A neutral Sb-on-As antisite (site 2 of 2) in Ga4PAs2Sb (Pmm2) (32-atom cell, from the pure elements) was studied in PBE (remark: doubtful: it includes the strain energy of another functional's geometry), where its formation energy equals 0.7 eV.
Within r2SCAN, a neutral Ta-on-Nb antisite in Ti2TaNbC4 (R3m) (32-atom cell) is found to have a D(E) averaged from about 0.4 eV below to about 0.4 eV above E_F of 0.278 states/eV per atom.
Within PBE, BaCdO2 (P4/mmm) is found to have a Hill shear modulus of 37.99 GPa, an E_VRH of 98.43 GPa, an alloy formation enthalpy from the Fm-3m parent compounds BaO and CdO of 180.9 meV per atom, a ν (Hill average) of 0.296, a longitudinal sound speed in the polycrystalline material of 4.533 km/s and a polycrystalline shear wave velocity of 2.441 km/s.
Within r2SCAN, GdPdRuSi2 (I-4m2) is found to have a D(E) averaged from about 0.2 eV below to about 0.2 eV above E_F of 0.410 states/eV per atom, a spin polarisation near the Fermi level of -0.16 % and a max. atomic spin moment m_s of 7.095 μ_B.
Within PBEsol, V_{O} (q = 0) (site 4 of 6) in Ga4O10SiSn (Amm2) (48-atom cell) is found to have a mean outward displacement of first-shell atoms from the defect site of -0.043 angstrom and a maximum displacement of a host atom from its unrelaxed position of 0.643 angstrom.
Ga2InN3 (Cmc2_1) was studied in PBE+D3, where its V/N equals 13 A^3/atom.
Within PBEsol, GeSeSnTe (Pmm2) (under -0.75% of biaxial strain in the (001) plane (on the ordered crystal's own axes)) is found to have a computed E_LUMO − E_HOMO of 0.000 eV.
MgO6Zn5 (P3m1) was studied in PBE+D4, where its computed largest energy gap near the Fermi level equals 1.035 eV and its computed E_LUMO − E_HOMO equals 1.035 eV.
The (100) surface of PtNiSi2 (Pmn21) (10.5 Å film) was studied in PBE, where its D(E) averaged from about 0.2 eV below to about 0.2 eV above E_F equals 0.372 states/eV per atom.
Within PBE, Al9Ir2 (P2_1/c) is found to have an a-axis length of 6.398 angstrom, a unit cell dimension b of 6.472 angstrom, a lattice parameter c of 8.765 angstrom, a density ρ of 5.762 g/cm³, a mean NN distance of 2.539 angstrom and an angle β between the conventional lattice vectors a and c of 95.02 degrees. Experiment gives Al9Ir2 (P21/c) a = 6.378 Å (X-ray diffraction, on the paper's own axes).
A neutral P vacancy in InAlPSb (R3m) (28-atom cell) was studied in r2SCAN, where its mean outward displacement of first-shell atoms from the defect site equals -0.258 angstrom and its maximum displacement of a host atom from its unrelaxed position equals 0.555 angstrom.
Hf2S8TiZr (P2/m) was studied in PBE+D3(BJ), where its formation enthalpy equals -1.6 eV atom⁻¹.
Within PBEsol, ordered ZnS0.5Se0.5(11-20) surface (R3m) (3.9 Å film) is found to have an ionization energy of 5.9 eV.
V_{Mo} (q = 0) in Al5Mo (R-3c) (48-atom cell) was studied in LDA, where its D(E) averaged from about 0.4 eV below to about 0.4 eV above E_F equals 0.283 states/eV per atom.
Within TPSS, AlCoO3(0001) surface (R-3) (4.3 Å film) (remark: doubtful: it includes the strain energy of another functional's geometry) is found to have a surface formation energy of 1.8 J m-2.
An isolated sheet of ordered W0.5Mo0.5O3 (Pmc2_1) (1 layer) was studied in LAK (remark: doubtful), where its electron affinity χ equals 7.6 eV.
Within PBE, ordered Si0.5Sn0.25Ge0.25 (P4/mmm) is found to have a V/N of 20 A^3/atom.
Within PBE+D3(BJ), VSnS4 (P2/m) is found to have a mean interlayer spacing ⟨d⟩ of 5.420 angstrom.
c-boron arsenide(110) surface (5.1 Å film) was studied in PBEsol (remark: doubtful: it includes the strain energy of another functional's geometry), where its surface formation energy equals 1.7 J m-2.
Within rev-vdW-DF2, Ca2SnGe2 (P4/mbm) is found to have a D(E) averaged from about 0.4 eV below to about 0.4 eV above E_F of 0.454 states/eV per atom.
Within PBE+D3(BJ), F_{i} (q = 0) in Hf2SSeTe2 (P3m1) (24-atom cell) is found to have a D(E) averaged from about 0.4 eV below to about 0.4 eV above E_F of 0.191 states/eV per atom.
The (10-10) surface of BaCa2F6 (P-3m1) (14.0 Å film) was studied in PBEsol, where its mean NN distance equals 2.308 angstrom, its film thickness measured between the outermost atomic centers equals 13.29 angstrom and its smallest interatomic separation equals 2.091 angstrom.
ordered Cd0.5Zn0.5Te(11-20) surface (R3m) (4.5 Å film) was studied in PBEsol, where its ionization energy equals 5.4 eV.
Within SevenNet-l3i5 (machine-learned potential), AlGa2Nb3N8 (Pm) is found to have a compression modulus of 89 GPa.